Formula, Space group, Case, Functional, Remark, Result, measured
TiNb₈Ga₈Sb₇, P4mm, -, r²SCAN+rVV10, -, bulk modulus B_0 128 GPa, -
CuAl2SbTe2, I-4m2, -, r²SCAN+rVV10, -, heat of formation -0.3 eV per atom, -
NbMnCo₂Sb₂, I-42d, -, r2SCAN, -, theoretical bandgap 0.0 eV, -
lithium borocarbide (LiBC), P-6m2, -, r²SCAN+rVV10, -, shear modulus μ 128 GPa; elastic modulus 302 GPa, -
Pt2PbSb, Pmmn, (001) surface, PBEsol, -, surface energy γ 0.6 J/m^2, -
Zn8Ge6IrSbO24, P-1, -, r²SCANh, -, heat of formation -1.6 eV per atom, -
tantalum dioxide (TaO₂), I4₁/a, (110) facet, r2SCAN, -, surface energy γ 1.4 J/m^2, -
ZnGa₂Cl₄, P2₁/c, (100) facet, r²SCAN+rVV10, -, surface energy γ 0.1 J/m^2, -
Ba₅Ga₂, Ibam, (411) facet, PBEsol, perhaps lowered by a distortion, surface energy γ 0.4 J/m^2, -
BiFeCl4, P4/nnc, -, r2SCAN, -, total magnetic moment per atom 0.0 Bohr magnetons per atom, -
YNi₄Ga, Cmmm, -, r2SCAN, -, volume per atom 14 Å3/atom, -
Tb3NiAlO7, P63, -, r²SCAN+U, 4f moments left out; the magnetic order is undecided, largest local moment 1.62 μ_B; μ_0M 0.16 T; ferromagnetic stabilization energy relative to the lowest competing magnetic order 0.0 meV per magnetic atom, -
Zr₈ZnAl₅, Cmmm, -, r2SCAN, -, shear modulus μ 84 GPa; elastic modulus 201 GPa, -
ZrTiSi, I4/mmm, -, r2SCAN, -, largest local moment 0.67 μ_B; μ_0M 0.00 T; magnitude of the spin polarisation P at the Fermi energy 0.00 %; ferromagnetic stabilization energy relative to the lowest competing magnetic order -10.2 meV per magnetic atom, -
ordered CsSn₀.₅Ge₀.₅Br₃, R3, (3-2-12) facet, r²SCAN+rVV10, perhaps lowered by a distortion, surface energy γ 0.2 J/m^2, -
beta-yttrium pyrosilicate, C2/m, -, r2SCAN, -, hole self-trapping energy 0.95 eV; ε_STH − ε_VBM 2.55 eV; depth of the self-trapped hole level on O 2.55 eV, -
bismuth sulfoiodide (BiSI), P-3m1, -, rev-vdW-DF2, -, theoretical E_g (direct) 1.35 eV, BiSI (Pnma): smallest direct gap = 1.63 eV (room-temperature photoluminescence peak)
TaNi₄Pb, P4/nmm, -, r2SCAN, -, bulk modulus B_0 81 GPa, -
Ti₄Al₂C₃, P-3m1, -, r2SCAN, -, total magnetic moment per atom 0.0 Bohr magnetons per atom, -
BiCd₂Br₂, P2₁/c, -, HSE06, -, theoretical bandgap 0.8 eV, -
CsLiMg₂Te₃, P222₁, -, HSE06, -, theoretical bandgap 2.9 eV, -
Sc6Fe2Al, Immm, -, r2SCAN, -, heat of formation -0.1 eV per atom, -
ordered Cd₀.₇₅Zn₀.₂₅Se, P-43m, -, r²SCAN+rVV10, -, heat of formation -0.7 eV per atom, -
HfNbN2, R-3m, -, PBEsol, -, bulk modulus B_0 310 GPa, -
ZnTi₄N₃, P6₃/mmc, -, r2SCAN, -, bulk modulus B_0 201 GPa, -
ZnAlAsS, Pmn2₁, Cu_{Zn} center, "the study of a defect (r²SCAN, against HSE06's band edges, with one trapped carrier's self-interaction removed)", -, defect formation enthalpy at mid-gap E_F under the growth conditions most favourable to the defect 0.09 eV, -
MgCuGaSn3As6, P3m1, -, r²SCAN+rVV10, -, heat of formation -0.1 eV per atom, -
YCoGeO₅, Pbam, -, HSE06, -, K_HSE06 204 GPa; shear modulus (HSE06) 105 GPa; Young's modulus E from the HSE06 hybrid functional 268 GPa, -
ordered OsSiTe₀.₅Se₀.₅, P2₁, -, PBEsol, -, shear modulus μ 110 GPa; elastic modulus 269 GPa, -
La₅Cu₃Ga₂Si₃BrF, R3m, -, r²SCAN+rVV10, -, shear modulus μ 36 GPa; elastic modulus 93 GPa, -
Ca15Rh(O2)16, I4/mmm, -, r2SCAN, -, total magnetic moment per atom 0.0 Bohr magnetons per atom, -
Sr₃VO₄(AsO₄), R3, -, HSE06, -, theoretical bandgap 5.6 eV, -